Relaxed structures from a DFT study of Gd on Ga's site in GaP (F-43m)

They can include metastable forms and reference structures, such as a clean host or a free molecule. Learned potentials proposed many of the starting structures, and made any amorphous part.

A periodic cell (Ga26GdP27), relaxed in r2SCAN with forces of up to 0.22 eV/Å left:
54
Lattice="-8.178 0 8.178 0 8.178 8.178 -8.178 8.178 0" pbc="T T T"
Ga -5.462 2.757 2.718
Ga -2.781 0.039 2.764
Ga -8.197 5.408 2.794
P -4.095 4.114 4.083
P -6.827 6.836 4.08
P -9.548 9.562 4.082
Ga -5.413 0.039 5.398
Ga -2.733 2.748 5.443
Ga -5.463 5.476 5.444
Ga -8.189 8.2 5.448
Ga -8.178 2.733 5.462
Ga -10.903 5.465 5.454
P -6.816 4.109 6.81
P -9.541 6.83 6.814
P -4.097 6.827 6.814
P -12.271 9.561 6.807
P -6.82 9.555 6.815
P -9.546 12.289 6.809
Ga -10.896 2.734 8.18
Ga -5.441 2.761 8.166
Ga -13.563 5.407 8.161
Ga -2.801 5.409 8.169
Ga -8.179 5.467 8.177
Ga -10.908 8.198 8.168
Ga -5.456 8.194 8.18
Ga -8.186 10.921 8.171
Gd -8.082 16.075 8.272
P -9.545 4.108 9.541
P -12.274 6.834 9.531
P -6.815 6.828 9.541
P -9.541 9.554 9.537
P -4.1 9.565 9.54
P -12.291 12.248 9.542
P -6.828 12.298 9.529
P -14.886 9.692 9.643
P -9.796 14.782 9.766
Ga -8.186 2.76 10.912
Ga -10.91 5.475 10.894
Ga -5.455 5.463 10.901
Ga -13.599 8.218 10.934
Ga -8.175 8.193 10.9
Ga -10.904 10.913 10.903
P -14.991 12.247 12.243
P -9.54 6.827 12.26
P -12.246 9.553 12.288
P -6.817 9.564 12.259
P -9.546 12.236 12.306
P -12.267 15.01 12.266
Ga -8.185 5.409 13.555
Ga -10.897 8.202 13.638
Ga -13.63 10.912 13.63
P -14.765 14.781 14.739
P -9.568 9.603 14.97
P -12.228 12.236 14.989

A periodic cell (Ga26GdP27, charge +2), relaxed in r2SCAN:
54
Lattice="-8.178 0 8.178 0 8.178 8.178 -8.178 8.178 0" pbc="T T T"
Ga -5.489 2.899 2.692
Ga -2.862 0.291 2.84
Ga -8.243 5.443 2.898
P -4.094 4.185 4.084
P -6.836 6.846 4.121
P -9.541 9.636 4.161
Ga -5.33 0.279 5.315
Ga -2.704 2.896 5.475
Ga -10.87 5.412 5.485
Ga -5.492 5.467 5.479
Ga -8.202 8.203 5.476
P -6.834 4.059 6.821
P -9.541 6.812 6.815
P -4.139 6.854 6.819
P -12.194 9.633 6.815
P -6.844 9.592 6.817
P -9.491 12.461 6.867
Ga -13.464 5.449 8.117
Ga -5.546 2.639 8.176
Ga -8.188 5.434 8.169
Ga -2.916 5.453 8.229
Ga -10.879 8.204 8.156
Ga -5.499 8.215 8.178
Ga -8.19 10.976 8.167
Gd -8.187 15.439 8.179
P -9.537 4.059 9.523
P -12.233 6.847 9.523
P -6.837 6.822 9.518
P -15.082 9.377 9.451
P -9.538 9.591 9.515
P -4.18 9.641 9.523
P -12.355 12.161 9.539
P -6.883 12.452 9.476
P -10.027 14.823 10.014
Ga -8.177 2.641 10.811
Ga -5.513 5.416 10.841
Ga -10.875 5.469 10.867
Ga -13.652 8.191 10.882
Ga -8.177 8.213 10.858
Ga -10.932 10.878 10.913
P -9.535 6.854 12.221
P -6.829 9.634 12.18
P -14.995 12.165 12.181
P -12.272 14.901 12.248
P -12.276 9.495 12.26
P -9.557 12.157 12.338
Ga -8.126 5.455 13.446
Ga -10.897 8.195 13.639
Ga -13.623 10.879 13.602
Ga -8.192 10.817 13.712
P -14.531 14.831 14.519
P -12.202 12.165 14.975
P -9.466 9.377 15.073
Ga -10.828 10.824 16.339

A periodic cell (Ga26GdP27, charge -2), relaxed in r2SCAN with forces of up to 0.23 eV/Å left:
54
Lattice="-8.178 0 8.178 0 8.178 8.178 -8.178 8.178 0" pbc="T T T"
Ga -0.161 2.637 2.756
P -4.097 4.096 4.083
P -6.827 6.828 4.057
P -9.644 9.491 4.107
Ga -5.444 5.487 5.446
Ga -8.217 8.16 5.431
Ga -10.918 10.877 5.445
Ga -8.156 13.615 5.474
P -12.256 9.487 6.721
P -6.796 4.099 6.779
P -9.561 6.776 6.794
P -4.057 6.826 6.824
P -6.835 9.522 6.792
P -9.561 12.268 6.797
Ga -5.404 2.653 8.03
Ga -10.921 8.158 8.143
Ga -8.204 10.899 8.149
Ga -8.191 5.42 8.169
Ga -5.456 8.174 8.168
Ga -10.873 13.624 8.204
Gd -15.842 8.553 8.685
P -12.264 12.242 9.444
P -12.297 6.822 9.527
P -6.828 6.795 9.528
P -9.56 9.525 9.521
P -4.095 9.541 9.534
P -6.838 12.268 9.519
P -9.562 15.001 9.522
P -9.583 4.1 9.558
P -14.416 10.181 10.113
Ga -10.909 5.484 10.912
Ga -8.187 8.174 10.899
Ga -10.935 10.909 10.879
Ga -5.467 10.907 10.889
Ga -13.677 13.521 10.858
Ga -8.231 13.639 10.865
Ga -10.937 16.278 10.878
Ga -13.527 8.201 11.001
P -9.547 12.267 12.241
P -12.327 14.938 12.209
P -9.531 6.824 12.298
P -6.823 9.541 12.261
P -15.097 12.234 12.255
P -12.17 9.525 12.364
Ga -13.661 10.91 13.592
Ga -8.2 10.925 13.621
Ga -10.942 13.615 13.591
Ga -13.662 16.276 13.598
Ga -10.796 8.217 13.735
P -12.295 12.264 14.982
P -15.016 14.989 14.968
P -9.475 9.621 15.06
Ga -10.915 10.925 16.332
Ga -13.67 13.635 16.301

A periodic cell (Ga26GdP27, charge -2, atomic moments summing to 0.9 μB), relaxed in r2SCAN with forces of up to 0.10 eV/Å left:
54
Lattice="-8.178 0 8.178 0 8.178 8.178 -8.178 8.178 0" pbc="T T T"
Ga -5.466 8.101 2.685
Ga -0.095 2.773 2.823
P -4.084 4.1 4.09
P -6.835 6.796 4.089
P -9.591 9.504 4.086
Ga -8.184 8.162 5.441
Ga -10.912 10.88 5.45
Ga -5.456 5.469 5.455
P -6.822 4.08 6.785
P -9.551 6.789 6.798
P -4.064 6.824 6.806
P -12.268 9.507 6.767
P -6.827 9.534 6.806
P -9.545 12.279 6.806
Ga -5.418 2.719 8.091
Ga -8.179 5.427 8.169
Ga -10.9 8.161 8.157
Ga -5.449 8.172 8.166
Ga -8.179 10.919 8.168
Ga -10.885 13.641 8.185
Gd -15.965 8.517 8.652
P -9.56 4.071 9.535
P -12.238 6.789 9.513
P -6.823 6.803 9.531
P -9.539 9.532 9.523
P -4.092 9.545 9.531
P -12.25 12.269 9.465
P -6.818 12.298 9.526
P -9.597 14.965 9.576
P -14.502 10.144 10.089
Ga -10.891 5.462 10.894
Ga -8.182 8.176 10.906
Ga -10.949 10.881 10.877
Ga -5.458 10.921 10.889
Ga -13.661 13.556 10.874
Ga -8.219 13.63 10.889
Ga -10.951 16.299 10.899
P -9.566 12.234 12.243
P -12.31 14.955 12.242
P -9.532 6.816 12.29
P -12.262 9.476 12.263
P -6.813 9.546 12.259
P -15.058 12.301 12.323
Ga -10.861 8.227 13.65
Ga -13.645 10.879 13.579
Ga -8.216 10.9 13.617
Ga -10.922 13.602 13.603
Ga -13.651 16.304 13.61
Ga -16.333 13.677 13.689
P -9.512 9.554 14.991
P -12.274 12.233 14.962
P -14.977 15.015 15.001
Ga -10.898 10.888 16.299
Ga -13.63 13.644 16.299

A periodic cell (Ga26GdP27, charge -4), relaxed in r2SCAN with forces of up to 0.13 eV/Å left:
54
Lattice="-8.178 0 8.178 0 8.178 8.178 -8.178 8.178 0" pbc="T T T"
Ga -5.743 8.081 2.424
Ga -5.45 2.724 2.726
Ga -0.164 2.711 2.86
P -4.068 4.088 4.106
P -6.826 6.781 4.133
P -9.608 9.471 4.148
Ga -5.456 5.46 5.471
Ga -8.184 8.111 5.478
Ga -10.86 10.893 5.474
P -12.175 9.479 6.73
P -6.805 4.042 6.766
P -9.545 6.717 6.809
P -4.039 6.804 6.819
P -6.816 9.511 6.823
P -9.509 12.3 6.834
Ga -13.583 10.779 8.013
Ga -13.63 5.509 8.122
Ga -8.165 5.342 8.181
Ga -10.87 8.115 8.164
Ga -5.437 8.134 8.178
Ga -8.16 10.914 8.191
Ga -10.799 13.684 8.251
Gd -15.884 8.965 8.702
P -12.226 12.243 9.398
P -9.585 4.04 9.547
P -6.816 6.746 9.536
P -12.211 6.782 9.528
P -9.526 9.512 9.537
P -4.083 9.523 9.544
P -6.802 12.309 9.549
P -9.45 15.103 9.512
P -14.426 10.496 10.175
Ga -13.679 13.425 10.848
Ga -10.885 5.46 10.898
Ga -8.167 8.139 10.917
Ga -10.995 10.854 10.867
Ga -8.234 13.68 10.901
Ga -10.907 16.263 10.894
P -12.379 9.431 12.151
P -9.577 12.227 12.199
P -12.323 14.909 12.208
P -9.526 6.806 12.312
P -6.803 9.524 12.276
P -15.112 12.294 12.358
Ga -13.657 10.852 13.541
Ga -10.95 8.246 13.57
Ga -8.246 10.891 13.605
Ga -10.941 13.565 13.585
Ga -13.623 16.273 13.636
Ga -16.271 13.733 13.77
P -9.597 9.556 14.933
P -12.33 12.235 14.956
P -15.009 15.146 15.118
Ga -10.93 10.89 16.281

A periodic cell (Ga26GdP27, charge -3, atomic moments summing to 0.5 μB), relaxed in r2SCAN with forces of up to 0.19 eV/Å left:
54
Lattice="-8.178 0 8.178 0 8.178 8.178 -8.178 8.178 0" pbc="T T T"
Ga -5.533 8.12 2.635
Ga -0.147 2.686 2.822
P -4.085 4.096 4.092
P -6.837 6.799 4.101
P -9.625 9.486 4.127
Ga -5.457 5.47 5.462
Ga -8.204 8.137 5.458
Ga -10.89 10.893 5.457
P -12.213 9.49 6.722
P -6.804 4.059 6.77
P -9.549 6.742 6.804
P -4.054 6.809 6.823
P -6.829 9.523 6.805
P -9.531 12.29 6.814
Ga -5.418 2.618 8.029
Ga -10.89 8.139 8.145
Ga -8.174 5.371 8.175
Ga -5.454 8.156 8.168
Ga -8.18 10.912 8.173
Ga -10.839 13.652 8.229
Gd -15.873 8.779 8.7
P -12.257 12.241 9.426
P -12.24 6.798 9.516
P -6.826 6.773 9.531
P -9.545 9.523 9.527
P -4.096 9.533 9.535
P -6.819 12.297 9.532
P -9.503 15.05 9.512
P -9.579 4.056 9.551
P -14.412 10.311 10.172
Ga -10.893 5.467 10.898
Ga -8.181 8.16 10.905
Ga -10.97 10.879 10.877
Ga -5.461 10.909 10.893
Ga -13.664 13.503 10.864
Ga -8.233 13.662 10.877
Ga -10.92 16.278 10.877
P -12.279 9.457 12.25
P -9.567 12.247 12.22
P -12.314 14.938 12.215
P -9.526 6.807 12.3
P -6.816 9.536 12.265
P -15.09 12.277 12.311
Ga -10.879 8.218 13.646
Ga -13.65 10.875 13.564
Ga -8.233 10.9 13.608
Ga -10.939 13.587 13.591
Ga -13.647 16.284 13.618
Ga -16.294 13.687 13.718
P -9.55 9.574 14.982
P -12.31 12.249 14.966
P -15.01 15.081 15.056
Ga -10.927 10.898 16.298
Ga -13.649 13.667 16.299

A periodic cell (Ga26GdP27, charge -1, atomic moments summing to 0.3 μB), relaxed in r2SCAN with forces of up to 0.28 eV/Å left:
54
Lattice="-8.178 0 8.178 0 8.178 8.178 -8.178 8.178 0" pbc="T T T"
Ga -5.406 5.411 0.008
Gd -8.104 8.101 0.07
Ga -5.45 2.727 2.729
Ga -2.746 0.01 2.753
Ga -8.172 5.415 2.769
P -4.088 4.101 4.091
P -6.815 6.835 4.089
P -9.534 9.557 4.088
Ga -5.426 0.007 5.434
Ga -8.173 2.752 5.442
Ga -0.004 5.424 5.423
Ga -10.896 5.462 5.459
Ga -5.451 5.467 5.451
Ga -8.175 8.185 5.454
Ga -10.901 10.904 5.454
P -6.808 4.111 6.814
P -9.534 6.829 6.821
P -4.082 6.829 6.817
P -12.267 9.558 6.82
P -6.808 9.553 6.817
P -9.534 12.276 6.821
Ga -10.915 2.752 8.184
Ga -5.412 2.775 8.175
Ga -2.755 5.424 8.173
Ga -8.171 5.458 8.185
Ga -10.902 8.186 8.18
Ga -5.445 8.185 8.184
Ga -8.173 10.908 8.183
P -9.541 4.111 9.549
P -12.265 6.834 9.541
P -6.81 6.828 9.548
P -9.539 9.553 9.547
P -4.08 9.557 9.545
P -12.268 12.281 9.542
P -6.813 12.278 9.545
P -14.828 9.74 9.705
P -9.693 14.834 9.697
Ga -8.179 2.773 10.943
Ga -10.906 5.466 10.905
Ga -5.448 5.46 10.908
Ga -13.588 8.207 10.945
Ga -8.173 8.186 10.912
Ga -10.9 10.918 10.907
P -9.539 6.828 12.274
P -12.247 9.565 12.287
P -6.812 9.556 12.279
P -14.993 12.281 12.265
P -9.533 12.27 12.293
P -12.259 15.019 12.275
Ga -10.91 8.202 13.623
Ga -13.627 10.918 13.633
P -14.831 14.828 14.844
P -9.63 9.672 14.906
P -12.239 12.267 15

A periodic cell (Ga26GdP27, charge +1, atomic moments summing to 0.7 μB), relaxed in r2SCAN:
54
Lattice="-8.178 0 8.178 0 8.178 8.178 -8.178 8.178 0" pbc="T T T"
Ga -5.471 2.805 2.707
Ga -2.813 0.141 2.8
Ga -8.214 5.408 2.84
P -4.102 4.144 4.076
P -6.835 6.846 4.089
P -9.545 9.598 4.113
Ga -5.376 0.142 5.367
Ga -2.727 2.812 5.45
Ga -8.183 2.667 5.519
Ga -10.889 5.45 5.468
Ga -5.48 5.473 5.453
Ga -8.199 8.205 5.459
P -6.824 4.088 6.816
P -9.538 6.824 6.817
P -4.118 6.841 6.808
P -12.24 9.599 6.812
P -6.827 9.567 6.814
P -9.53 12.349 6.825
Ga -13.515 5.409 8.143
Ga -10.837 2.668 8.173
Ga -5.467 2.735 8.176
Ga -2.838 5.436 8.169
Ga -8.179 5.454 8.177
Ga -10.895 8.205 8.157
Ga -5.473 8.199 8.18
Ga -8.194 10.935 8.162
Gd -8.023 15.752 8.337
P -9.539 4.088 9.532
P -12.264 6.846 9.522
P -6.82 6.823 9.536
P -9.541 9.566 9.53
P -4.127 9.59 9.53
P -6.852 12.348 9.504
P -14.96 9.592 9.57
P -12.301 12.229 9.551
P -9.909 14.777 9.876
Ga -8.178 2.734 10.887
Ga -10.9 5.473 10.877
Ga -5.465 5.462 10.89
Ga -13.612 8.224 10.92
Ga -8.174 8.199 10.883
Ga -10.91 10.899 10.913
P -9.546 6.841 12.239
P -6.824 9.589 12.231
P -14.983 12.229 12.232
P -12.242 9.526 12.292
P -9.544 12.195 12.336
P -12.262 14.992 12.272
Ga -8.183 5.437 13.518
Ga -13.621 10.899 13.623
Ga -10.873 8.199 13.661
P -14.658 14.781 14.629
P -12.198 12.195 14.99
P -9.462 9.438 15.074

A periodic cell (Ga26GdP27, charge +2), relaxed in HSE06:
54
Lattice="-8.178 0 8.178 0 8.178 8.178 -8.178 8.178 0" pbc="T T T"
Ga -0.008 2.642 2.634
Ga -5.497 2.906 2.684
Ga -2.87 0.311 2.845
Ga -8.243 5.438 2.902
P -4.097 4.175 4.083
P -6.834 6.851 4.116
P -9.539 9.639 4.176
Ga -5.324 0.299 5.307
Ga -5.449 10.877 5.427
Ga -2.697 2.908 5.482
Ga -10.86 5.415 5.497
Ga -5.488 5.467 5.472
Ga -8.196 8.201 5.481
P -6.832 4.063 6.813
P -9.535 6.818 6.822
P -4.135 6.856 6.815
P -12.179 9.638 6.817
P -6.842 9.591 6.821
P -9.482 12.465 6.875
Ga -13.46 5.44 8.118
Ga -5.544 2.64 8.168
Ga -8.188 5.428 8.167
Ga -2.919 5.445 8.224
Ga -10.875 8.202 8.163
Ga -5.505 8.203 8.174
Ga -8.189 10.971 8.169
Gd -8.186 15.415 8.178
P -15.094 9.381 9.438
P -9.541 4.067 9.526
P -6.841 6.817 9.515
P -12.239 6.85 9.525
P -9.534 9.589 9.517
P -4.198 9.643 9.515
P -12.359 12.159 9.546
P -6.89 12.458 9.47
P -10.049 14.819 10.033
Ga -5.515 5.419 10.84
Ga -10.884 5.467 10.871
Ga -13.656 8.199 10.877
Ga -8.18 8.203 10.855
Ga -10.928 10.876 10.909
P -9.541 6.857 12.224
P -6.835 9.637 12.164
P -14.989 12.163 12.176
P -12.276 9.502 12.26
P -9.564 12.156 12.342
P -12.267 14.893 12.253
Ga -8.131 5.447 13.44
Ga -10.892 8.204 13.644
Ga -8.188 10.814 13.709
P -14.51 14.826 14.496
P -12.197 12.161 14.97
P -9.452 9.376 15.09
Ga -10.828 10.822 16.346

A periodic cell (Ga26GdP27, charge +1, net moment 1 μB), relaxed in HSE06:
54
Lattice="-8.178 0 8.178 0 8.178 8.178 -8.178 8.178 0" pbc="T T T"
Ga -5.475 2.814 2.703
Ga -2.821 0.154 2.81
Ga -8.21 5.399 2.853
P -4.098 4.134 4.079
P -6.829 6.849 4.085
P -9.536 9.598 4.119
Ga -5.366 0.154 5.358
Ga -5.473 5.473 5.446
Ga -8.177 2.67 5.521
Ga -2.721 2.808 5.455
Ga -10.884 5.457 5.473
Ga -8.191 8.2 5.46
P -6.82 4.1 6.812
P -9.535 6.83 6.821
P -4.116 6.84 6.809
P -12.233 9.599 6.82
P -6.828 9.566 6.816
P -9.524 12.347 6.83
Ga -13.504 5.4 8.148
Ga -10.837 2.673 8.181
Ga -5.473 2.734 8.171
Ga -2.842 5.425 8.17
Ga -8.18 5.455 8.175
Ga -10.895 8.201 8.166
Ga -5.475 8.197 8.178
Ga -8.188 10.935 8.167
Gd -8.051 15.734 8.309
P -9.543 4.1 9.537
P -12.268 6.848 9.528
P -6.825 6.827 9.53
P -9.538 9.566 9.528
P -4.137 9.595 9.528
P -6.854 12.359 9.502
P -14.974 9.579 9.554
P -12.31 12.228 9.559
P -9.921 14.769 9.897
Ga -8.181 2.732 10.88
Ga -10.907 5.473 10.885
Ga -5.471 5.469 10.885
Ga -13.612 8.229 10.92
Ga -8.177 8.197 10.882
Ga -10.906 10.899 10.909
P -9.545 6.841 12.242
P -6.827 9.594 12.221
P -14.975 12.227 12.223
P -12.242 9.539 12.292
P -9.553 12.19 12.346
P -12.263 14.983 12.271
Ga -8.181 5.426 13.514
Ga -13.625 10.899 13.627
Ga -10.876 8.202 13.659
P -14.637 14.772 14.617
P -12.189 12.191 14.981
P -9.463 9.445 15.075

A periodic cell (Ga26GdP27), relaxed in HSE06:
54
Lattice="-8.178 0 8.178 0 8.178 8.178 -8.178 8.178 0" pbc="T T T"
Ga -5.461 2.752 2.718
Ga -2.777 0.035 2.764
Ga -8.193 5.407 2.79
P -4.095 4.111 4.083
P -6.824 6.835 4.079
P -9.546 9.56 4.085
Ga -5.414 0.035 5.401
Ga -2.731 2.747 5.445
Ga -5.46 5.475 5.445
Ga -8.188 8.195 5.448
Ga -8.178 2.73 5.464
Ga -10.903 5.463 5.454
P -6.816 4.109 6.809
P -9.543 6.829 6.813
P -4.094 6.83 6.811
P -12.269 9.56 6.808
P -6.821 9.551 6.814
P -9.543 12.286 6.812
Ga -10.893 2.731 8.18
Ga -5.44 2.762 8.165
Ga -13.565 5.406 8.165
Ga -2.795 5.411 8.166
Ga -8.18 5.467 8.176
Ga -10.908 8.195 8.168
Ga -5.456 8.191 8.179
Ga -8.185 10.917 8.171
Gd -8.094 16.109 8.261
P -9.547 4.109 9.541
P -12.276 6.835 9.533
P -6.817 6.826 9.539
P -9.542 9.551 9.536
P -4.099 9.562 9.539
P -12.287 12.252 9.542
P -6.827 12.292 9.529
P -14.885 9.691 9.645
P -9.775 14.796 9.749
Ga -8.188 2.761 10.913
Ga -10.91 5.475 10.897
Ga -5.456 5.463 10.899
Ga -13.601 8.216 10.932
Ga -8.177 8.191 10.9
Ga -10.902 10.911 10.902
P -14.991 12.252 12.246
P -9.544 6.83 12.264
P -12.25 9.553 12.285
P -6.819 9.561 12.259
P -9.543 12.238 12.304
P -12.267 15.006 12.266
Ga -8.187 5.411 13.561
Ga -10.9 8.205 13.635
Ga -13.632 10.911 13.631
P -14.782 14.795 14.76
P -9.573 9.601 14.966
P -12.23 12.237 14.992

A periodic cell (Ga26GdP27, charge -1, net moment 1 μB), relaxed in HSE06 with forces of up to 0.36 eV/Å left:
54
Lattice="-8.178 0 8.178 0 8.178 8.178 -8.178 8.178 0" pbc="T T T"
Ga -5.407 5.407 0.004
Gd -8.112 8.133 0.064
Ga -5.448 2.729 2.732
Ga -2.756 0.01 2.761
Ga -0.007 2.769 2.767
Ga -8.175 5.41 2.768
P -4.086 4.109 4.091
P -6.811 6.832 4.082
P -9.539 9.552 4.093
Ga -5.416 0.01 5.423
Ga -8.171 2.75 5.448
Ga -8.181 13.593 5.421
Ga -2.728 2.727 5.45
Ga -10.892 5.461 5.464
Ga -5.45 5.47 5.454
Ga -8.171 8.186 5.452
P -6.807 4.113 6.818
P -9.533 6.837 6.822
P -4.079 6.829 6.82
P -12.262 9.552 6.817
P -6.81 9.556 6.819
P -9.539 12.272 6.816
Ga -10.907 2.748 8.186
Ga -5.411 2.77 8.169
Ga -2.758 5.414 8.173
Ga -8.174 5.464 8.183
Ga -10.903 8.186 8.185
Ga -5.443 8.189 8.181
Ga -8.174 10.911 8.182
P -12.272 6.83 9.545
P -6.812 6.835 9.543
P -9.537 9.555 9.547
P -4.081 9.557 9.545
P -12.27 12.278 9.547
P -6.811 12.277 9.546
P -9.538 4.111 9.55
P -14.832 9.753 9.702
P -9.71 14.827 9.708
Ga -10.9 5.471 10.907
Ga -5.453 5.463 10.903
Ga -13.593 8.209 10.939
Ga -8.175 8.187 10.912
Ga -10.898 10.918 10.911
P -9.536 6.83 12.28
P -12.249 9.558 12.284
P -6.813 9.555 12.277
P -14.986 12.278 12.266
P -9.535 12.268 12.296
P -12.26 15.003 12.274
Ga -10.908 8.203 13.628
Ga -13.622 10.917 13.636
P -14.821 14.826 14.827
P -9.624 9.668 14.909
P -12.234 12.265 14.999

A periodic cell (Ga26GdP27, charge -2), relaxed in HSE06:
54
Lattice="-8.178 0 8.178 0 8.178 8.178 -8.178 8.178 0" pbc="T T T"
Ga -0.157 2.643 2.764
P -4.095 4.1 4.085
P -6.829 6.826 4.051
P -9.643 9.485 4.106
Ga -5.447 5.489 5.443
Ga -8.211 8.162 5.433
Ga -10.921 10.875 5.445
Ga -8.159 13.615 5.477
P -12.261 9.482 6.723
P -6.794 4.099 6.78
P -9.553 6.78 6.801
P -4.059 6.821 6.826
P -6.836 9.525 6.8
P -9.56 12.262 6.796
Ga -5.393 2.665 8.036
Ga -10.921 8.159 8.146
Ga -8.186 5.415 8.172
Ga -5.457 8.172 8.169
Ga -8.201 10.902 8.156
Ga -10.865 13.626 8.199
Gd -15.851 8.575 8.674
P -12.262 12.251 9.445
P -12.302 6.821 9.526
P -6.827 6.795 9.528
P -9.555 9.521 9.521
P -4.097 9.541 9.535
P -6.833 12.272 9.521
P -9.546 15.009 9.507
P -9.581 4.1 9.559
P -14.414 10.18 10.114
Ga -10.912 5.486 10.909
Ga -8.185 8.17 10.9
Ga -10.935 10.905 10.869
Ga -5.464 10.91 10.893
Ga -13.68 13.518 10.858
Ga -8.237 13.634 10.869
Ga -10.932 16.275 10.871
Ga -13.526 8.2 11.001
P -9.56 12.262 12.244
P -12.328 14.936 12.209
P -9.532 6.821 12.296
P -6.822 9.541 12.261
P -15.098 12.237 12.256
P -12.169 9.535 12.362
Ga -13.667 10.905 13.59
Ga -8.2 10.924 13.62
Ga -10.938 13.622 13.597
Ga -13.669 16.271 13.603
Ga -10.804 8.21 13.728
P -12.292 12.257 14.971
P -15.032 14.994 14.981
P -9.483 9.613 15.051
Ga -10.916 10.922 16.333
Ga -13.665 13.631 16.295

A periodic cell (Ga26GdP27, charge -4), relaxed in HSE06:
54
Lattice="-8.178 0 8.178 0 8.178 8.178 -8.178 8.178 0" pbc="T T T"
Ga -5.744 8.069 2.419
Ga -5.45 2.734 2.727
Ga -8.227 5.499 2.73
Ga -0.164 2.717 2.867
P -4.068 4.093 4.105
P -6.824 6.788 4.14
P -9.615 9.461 4.141
Ga -5.457 5.459 5.473
Ga -8.187 8.115 5.48
Ga -10.861 10.892 5.466
P -12.177 9.472 6.718
P -6.799 4.04 6.769
P -9.534 6.714 6.815
P -4.043 6.801 6.825
P -6.821 9.514 6.824
P -9.506 12.295 6.829
Ga -13.58 10.774 8.014
Ga -13.625 5.51 8.127
Ga -8.156 5.339 8.19
Ga -10.865 8.119 8.155
Ga -5.442 8.139 8.178
Ga -8.157 10.918 8.193
Ga -10.795 13.68 8.249
Gd -15.89 8.969 8.707
P -12.225 12.241 9.398
P -12.201 6.79 9.524
P -6.817 6.757 9.539
P -9.525 9.514 9.531
P -4.09 9.526 9.549
P -6.802 12.314 9.548
P -9.435 15.097 9.504
P -9.587 4.042 9.55
P -14.421 10.489 10.185
Ga -13.685 13.426 10.842
Ga -10.885 5.461 10.897
Ga -8.171 8.143 10.916
Ga -10.997 10.845 10.867
Ga -10.906 16.256 10.881
P -12.381 9.418 12.149
P -9.591 12.228 12.203
P -12.333 14.911 12.197
P -9.524 6.802 12.312
P -6.8 9.525 12.27
P -15.111 12.298 12.362
Ga -13.657 10.844 13.538
Ga -10.949 8.238 13.575
Ga -8.239 10.895 13.601
Ga -10.945 13.581 13.585
Ga -13.635 16.266 13.637
Ga -16.268 13.738 13.777
P -9.596 9.558 14.932
P -12.329 12.236 14.944
P -15.017 15.151 15.138
Ga -10.935 10.893 16.284

A periodic cell (Ga26GdP27, charge -3, net moment 1 μB), relaxed in HSE06:
54
Lattice="-8.178 0 8.178 0 8.178 8.178 -8.178 8.178 0" pbc="T T T"
Ga -5.527 8.121 2.646
Ga -0.147 2.694 2.828
P -4.082 4.1 4.09
P -6.84 6.798 4.095
P -9.624 9.475 4.121
Ga -10.889 10.889 5.45
Ga -5.458 5.471 5.458
Ga -8.198 8.14 5.458
P -12.212 9.485 6.722
P -6.805 4.066 6.773
P -9.547 6.748 6.805
P -4.057 6.807 6.822
P -6.828 9.522 6.812
P -9.535 12.284 6.811
Ga -5.418 2.619 8.028
Ga -10.888 8.143 8.149
Ga -8.173 5.379 8.178
Ga -5.45 8.156 8.172
Ga -8.177 10.916 8.173
Ga -10.841 13.65 8.225
Gd -15.872 8.779 8.703
P -12.258 12.239 9.423
P -12.249 6.801 9.512
P -6.822 6.777 9.531
P -9.537 9.524 9.524
P -4.095 9.536 9.54
P -6.817 12.298 9.535
P -9.495 15.05 9.498
P -9.581 4.061 9.551
P -14.407 10.306 10.18
Ga -10.895 5.472 10.896
Ga -8.179 8.158 10.905
Ga -10.97 10.872 10.868
Ga -5.46 10.912 10.898
Ga -13.666 13.499 10.858
Ga -8.236 13.657 10.877
Ga -10.918 16.269 10.871
P -9.576 12.239 12.22
P -12.321 14.935 12.212
P -9.528 6.809 12.299
P -12.276 9.464 12.255
P -6.813 9.533 12.265
P -15.09 12.283 12.312
Ga -10.88 8.217 13.649
Ga -13.658 10.872 13.564
Ga -8.228 10.901 13.61
Ga -10.938 13.593 13.59
Ga -13.651 16.278 13.625
Ga -16.299 13.687 13.72
P -9.543 9.568 14.987
P -12.309 12.246 14.956
P -15.026 15.084 15.065
Ga -10.925 10.899 16.299
Ga -13.653 13.664 16.296

A periodic cell (Ga26GdP27, charge +2), relaxed in DD-RSH-CAM:
54
Lattice="-8.178 0 8.178 0 8.178 8.178 -8.178 8.178 0" pbc="T T T"
Ga -5.508 2.924 2.675
Ga -2.88 0.339 2.857
Ga -8.248 5.44 2.916
P -4.096 4.179 4.081
P -6.837 6.859 4.119
P -9.532 9.656 4.182
Ga -5.311 0.327 5.298
Ga -2.688 2.927 5.491
Ga -10.858 5.404 5.498
Ga -5.49 5.47 5.469
Ga -8.2 8.203 5.485
P -6.83 4.065 6.811
P -9.535 6.81 6.822
P -4.14 6.86 6.816
P -6.841 9.597 6.818
P -12.171 9.653 6.825
P -9.474 12.493 6.885
Ga -13.445 5.443 8.112
Ga -5.56 2.628 8.171
Ga -8.188 5.42 8.17
Ga -2.932 5.448 8.23
Ga -10.87 8.202 8.16
Ga -5.508 8.203 8.176
Ga -8.189 10.972 8.169
Gd -8.185 15.354 8.179
P -15.118 9.346 9.414
P -9.545 4.065 9.528
P -6.838 6.81 9.517
P -12.237 6.859 9.522
P -9.536 9.596 9.519
P -4.206 9.656 9.51
P -12.363 12.147 9.54
P -6.9 12.486 9.459
P -10.067 14.829 10.054
Ga -8.182 2.629 10.796
Ga -5.516 5.404 10.838
Ga -10.885 5.472 10.87
Ga -13.661 8.198 10.873
Ga -8.178 8.201 10.85
Ga -10.931 10.879 10.914
P -9.54 6.862 12.221
P -6.84 9.647 12.156
P -14.994 12.152 12.172
P -12.276 9.499 12.26
P -12.269 14.882 12.251
P -9.557 12.146 12.35
Ga -8.125 5.449 13.428
Ga -10.89 8.201 13.648
Ga -13.623 10.88 13.603
Ga -8.188 10.8 13.722
P -14.49 14.835 14.477
P -12.189 12.151 14.975
P -9.43 9.343 15.11
Ga -10.815 10.806 16.344
